Crystal; Space group; System; Method; Result; lab value
ZrZn; Pm-3m; (110) surface; r²SCAN; electron work function 4.09 eV; -
tetragonal Y2MgNi2; P4/mbm; -; r²SCAN+rVV10; "mass per unit volume 5.31 g/cm3; energy relative to the most stable decomposition products 7 meV/atom; cohesive energy of the solid 4.37 eV atom⁻¹; density of states at the Fermi level 0.70 per eV per atom"; -
orthorhombic Ba2NiGe3; Fmmm; -; r²SCAN; "mass per unit volume 5.81 g/cm3; energy relative to the most stable decomposition products 38 meV/atom; cohesive energy of the solid 3.97 eV atom⁻¹; density of states at the Fermi level 0.70 per eV per atom"; -
monoclinic SbTeI; C2/m; -; r²SCAN+D4; E_form -0.26 eV atom⁻¹; formation enthalpy = -55.9 kJ/mol (at 298 K, by electromotive force measurements)
monoclinic PtClF; P21; -; r²SCAN+rVV10; "mass per unit volume 7.49 g/cm3; energy relative to the most stable decomposition products 51 meV/atom; cohesive energy of the solid 3.64 eV atom⁻¹"; -
tetragonal Sc3Mg4Ni2; I4/mmm; -; PBE; net magnetization 0.00 Bohr magnetons per atom; -
orthorhombic ScPtAl; Pnma; -; PET-OMat, Reuss's bound at 300 K, on a structure that the potential relaxed and DFT didn't; Reuss-averaged bulk modulus B_R at 300 K (ML potential) 117.4 GPa; -
TlAgTe; P21/m; -; r²SCAN+rVV10; E_form -0.23 eV atom⁻¹; TlAgTe (Pnma): formation enthalpy = -62.8 kJ/mol (298 K, EMF)
orthorhombic CsK; Cmcm; -; PBE; "mass per unit volume 1.50 g/cm3; energy relative to the most stable decomposition products 14 meV/atom; cohesive energy of the solid 0.78 eV atom⁻¹; density of states at the Fermi level 1.02 per eV per atom"; -
tetragonal BiZnO2Cl; P4mm; -; r²SCAN+rVV10; E_form -1.52 eV atom⁻¹; -
rhombohedral Tm2Pd4SnSb; R-3m; -; PBE; volume per atom 19.3 Å3/atom; -
YFe4Cu2; P42/mnm; -; r²SCAN; E_form 0.07 eV atom⁻¹; -
cubic Mg3Mn2Zn3; Pn-3m; -; r²SCAN; "mass per unit volume 4.82 g/cm3; energy relative to the most stable decomposition products 85 meV/atom; cohesive energy of the solid 2.03 eV atom⁻¹; density of states at the Fermi level 0.30 per eV per atom"; -
rhombohedral CsMnF3; R-3m; -; r²SCAN; theoretical band gap E_g 3.54 eV; -
tetragonal SrNiRuB2; P4/nmm; -; PBEsol; volume per atom 15.1 Å3/atom; -
monoclinic La2CuZrO6; P21/c; -; r²SCAN; net magnetization 0.00 Bohr magnetons per atom; -